DFT results

Compound & Space group & System & observed & Method & Remark & Result \\
\hline
CuTa & Pm$\bar{3}$m & starting from the P4/mmm structure & - & GGA-PBE & - & volume 15.2 Å³/atom \\
HfTi2GeO8 & Imm2 & on the lattice of HfSn2GeO8 & - & GLLB-SC & - & hole mass (harmonic mean over directions) 2.474 m_e \\
Sn$_2$In$_2$Cu & C2/c & under uniaxial strain of -4.5% in the [010] direction & - & LDA (VWN) & - & density of states within about 0.2 eV of the Fermi level 0.404 states/eV per atom \\
cubic GaMo$_4$Se$_8$ & - & -0.5% isotropic strain within the (111) plane & unstrained GaMo4Se8 (F-43m): a = 10.202 Å (300 K, diffraction) & GGA-PBEsol & - & lattice constant a 10.11 Å; density 6.983 g/cm³; mean distance to the nearest neighbour 2.436 Å; shortest distance from Ga to its first shell of neighbours 2.407 Å; longest distance from Ga to its first shell of neighbours 2.410 Å; strain normal to the (111) plane 0.629 % \\
PtHfSe$_2$Te$_2$ & P2/m & - & - & GGA-PBE & doubtful & density of states within about 0.2 eV of the Fermi level 0.271 states/eV per atom \\
Ga$_4$In$_2$P$_5$As & Cm & under uniaxial strain of -2.4% in the [100] direction & - & revPBE & - & electron effective mass 0.12 m_e \\
Nb$_4$HfC$_5$ & R$\bar{3}$m & +1.2% isotropic strain within the (0001) plane & - & GGA-PBE & - & computed band gap 0.00 eV \\
B2 PtMn & - & - & - & DFT-LDA & not the ground state & magnetic moment 2.15 μB/atom \\